[r²SCAN+U] La2CoMnO6 (P21/c): maximum atomic magnetic moment μ_max = 2.76 Bohr magnetons, net magnetization = 0.59 T, magnetic energy difference ΔE = E_other − E_FM (lowest-energy other order) = 25 meV per magnetic atom; vs lab value: saturation moment per atom 0.568 μB (powder, 5 K, vibrating-sample magnetometry at 5 T)
[r²SCAN+U] BaCo(SO4)2 (#147): maximum atomic magnetic moment μ_max = 2.66 Bohr magnetons, net magnetization = 0.00 T, magnetic energy difference ΔE = E_other − E_FM (lowest-energy other order) = -1 meV per magnetic atom
[r2SCAN] Be2B2O5 (#9): modulus of rigidity = 163 GPa, Young modulus = 388 GPa
[PBEsol] Pd4Ag3Cd (#139): modulus of rigidity = 42 GPa, Young modulus = 115 GPa
[r²SCAN+rVV10] Ra6PdTe3 (#164): crystal density = 5.95 g/cm³, energy relative to competing phases = 67 meV per atom, cohesive energy of the solid = 3.44 eV atom⁻¹, D(E_F) = 0.38 per eV per atom
[r2SCAN] ThZr5Ge2O16 (P-42m): crystal density = 6.50 g/cm³, energy relative to competing phases = 28 meV per atom, cohesive energy of the solid = 6.95 eV atom⁻¹
[r2SCAN] SrIr2As2 (I4/mmm), (001) surface: E_surf = 0.63 J m⁻²
[r2SCAN] cobalt(IV) oxide (#136), (210) slab: E_surf = 1.53 J m⁻²
[r2SCAN] WRe8Ru (#38): atomic volume = 14.7 Å^3/atom
[r2SCAN] Ir2Si (#225), (210) slab: WF = 5.36 eV
[r2SCAN] Ba3SnTe4 (Pmm2): atomic volume = 42.0 Å^3/atom
[r²SCAN0] CsPr2LuRe2O12 (#148): ε_∞ = 2.93, min. optical phonon freq. (Γ point) = -14 cm-1, frequency of the highest optical mode at the Γ point (LO–TO splitting included) = 964 cm-1
[Boltzmann equation in r²SCAN] dysprosium orthoborate (#15), temperature: 300: directionally averaged lattice thermal conductivity κ_L at room temperature from the r2SCAN phonon BTE = 6.64 W/(m K), lattice thermal conductivity along the least conductive direction at room temperature (r2SCAN) = 6.10 W/(m K), anisotropy factor κ_lat(max)/κ_lat(min) at room temperature from the BTE with the r2SCAN meta-GGA = 1.27, mean fractional phonon linewidth at room temperature from r²SCAN Boltzmann transport calculations = 1.90 %, wave-like tunneling fraction of the lattice thermal conductivity at room temperature from the Boltzmann transport equation with r2SCAN = 6.00 %
[r²SCAN+U] Na6Cu3Ti2GeO12 (#2): bulk modulus B_0 = 107 GPa
[r2SCAN] TiCu3Si2 (#129): modulus of rigidity = 81 GPa, Young modulus = 204 GPa
[r2SCAN] K4ZnGa12P10 (I-43m): atomic volume = 20.6 Å^3/atom
[r²SCAN+rVV10] In3GaN4 (#31): crystal density = 6.81 g/cm³, energy relative to competing phases = 14 meV per atom, cohesive energy of the solid = 4.03 eV atom⁻¹
[r2SCAN] Pd4SnAs (Pnma): formation energy = -0.46 eV atom⁻¹
[r²SCAN, with independent particles] Ta5Re4Ni (#83), gap: HSE06, wavelength: 365, period: 100, width: 30, height: 150: index of refraction of the film at 365 nm = 3.58, extinction coefficient κ of the film at a wavelength of 365 nm = 3.03
[r2SCAN] SnMo2O8 (P213): atomic volume = 16.9 Å^3/atom
[HSE06] AgMgBeAlTe4 (Pc): net spin moment = 0.00 μB per atom
[r2SCAN] magnesium silicofluoride (#148), temperature: 300: c-axis κ_lat at room temperature from first-principles Boltzmann transport (r²SCAN) = 9.39 W/(m K)
[r2SCAN] V3Mn3Si2 (#155): bulk modulus B_0 = 87 GPa
[r²SCAN+rVV10] Cs2SnTe4 (Pnma): modulus of rigidity = 10 GPa, Young modulus = 25 GPa